{"compound": "K2MoCl6", "space_group": "#139", "method": "r2SCAN+U+rVV10", "volume [Å³/atom]": 26.0, "experimental value": "K2MoCl6 (Fm-3m): volume 26.55 Å³/atom (diffraction)"}
{"compound": "double perovskite Sr2YbSbO6", "method": "DFT-r2SCAN", "volume [Å³/atom]": 13.8}
{"compound": "YMgH6", "space_group": "#123", "method": "DFT-r2SCAN", "volume [Å³/atom]": 7.6}
{"compound": "Os2BeB2", "space_group": "Immm", "method": "DFT-r2SCAN", "volume [Å³/atom]": 9.4}
{"compound": "Ti3MoC2Se2", "space_group": "P21/m", "method": "DFT-PBE", "volume [Å³/atom]": 13.6}
{"compound": "CoMnO3(OH)", "space_group": "P21", "method": "DFT-r2SCAN", "volume [Å³/atom]": 7.8}
{"compound": "CaPu2O6", "space_group": "#15", "method": "DFT-r2SCAN", "volume [Å³/atom]": 12.7}
{"compound": "RbCdAs", "space_group": "#194", "method": "r2SCAN+rVV10", "volume [Å³/atom]": 31.4}
{"compound": "Mg2SnF6", "space_group": "#5", "method": "DFT-HSE06", "volume [Å³/atom]": 14.5}
{"compound": "Fe2RhAl2", "space_group": "#65", "method": "DFT-r2SCAN", "volume [Å³/atom]": 12.8}
{"compound": "Cs3NiO2(CO3)", "space_group": "#2", "method": "r2SCAN+U", "volume [Å³/atom]": 21.9}
{"compound": "SmPdTl", "space_group": "#189", "method": "DFT-PBE", "volume [Å³/atom]": 23.5, "experimental value": "volume 22.42 Å³/atom (diffraction)"}
{"compound": "Lu3SnN", "space_group": "#221", "method": "DFT-PBE", "volume [Å³/atom]": 20.4}
{"compound": "CsC8P", "space_group": "#11", "method": "r2SCAN+rVV10", "volume [Å³/atom]": 15.4}
{"compound": "Rb3Mn2F9", "space_group": "#5", "method": "r2SCAN+U", "volume [Å³/atom]": 15.5}
{"compound": "V6BeSn", "space_group": "#200", "method": "DFT-PBE", "volume [Å³/atom]": 13.9}
{"compound": "Se2Br", "space_group": "#8", "method": "r2SCAN+D4", "volume [Å³/atom]": 34.0}
{"compound": "Os2O5", "space_group": "#15", "method": "DFT-r2SCAN", "volume [Å³/atom]": 10.9}
{"compound": "Rb2KBF6", "space_group": "#225", "method": "DFT-r2SCAN", "volume [Å³/atom]": 14.5}
{"compound": "MoNiP", "space_group": "#62", "method": "DFT-PBE", "volume [Å³/atom]": 12.4, "experimental value": "MoNiP (P-62m): volume 12.24 Å³/atom (diffraction)"}
{"compound": "Cs2CrPS5", "space_group": "#4", "method": "r2SCAN+rVV10", "volume [Å³/atom]": 29.9}
{"compound": "CaYMoO4", "space_group": "Imma", "method": "r2SCAN+U", "volume [Å³/atom]": 14.6}
{"compound": "RhBeAl", "space_group": "Pnma", "method": "DFT-r2SCAN", "volume [Å³/atom]": 12.3}
{"compound": "CsY2F7", "space_group": "#65", "method": "DFT-HSE06", "volume [Å³/atom]": 17.9}
{"compound": "Lu2TeO6", "space_group": "#18", "method": "DFT-HSE06", "volume [Å³/atom]": 13.2}
{"compound": "Yb2Al3Sn3", "space_group": "#47", "method": "DFT-r2SCAN", "volume [Å³/atom]": 21.9}
{"compound": "KCu4AsTe", "space_group": "#160", "method": "DFT-r2SCAN", "volume [Å³/atom]": 19.4}
{"compound": "LaTe2S", "space_group": "#63", "method": "rev-vdW-DF2", "volume [Å³/atom]": 28.5}
{"compound": "Li2Cu2O3", "space_group": "#15", "method": "DFT-r2SCAN", "volume [Å³/atom]": 9.2}
{"compound": "CeCu2Ge2", "space_group": "#139", "method": "DFT-PBE", "volume [Å³/atom]": 17.7}
{"compound": "BiAc4O4Br", "space_group": "#65", "method": "r2SCAN+rVV10", "volume [Å³/atom]": 24.4}
{"compound": "LuY2H4", "space_group": "#71", "method": "DFT-r2SCAN", "volume [Å³/atom]": 14.7}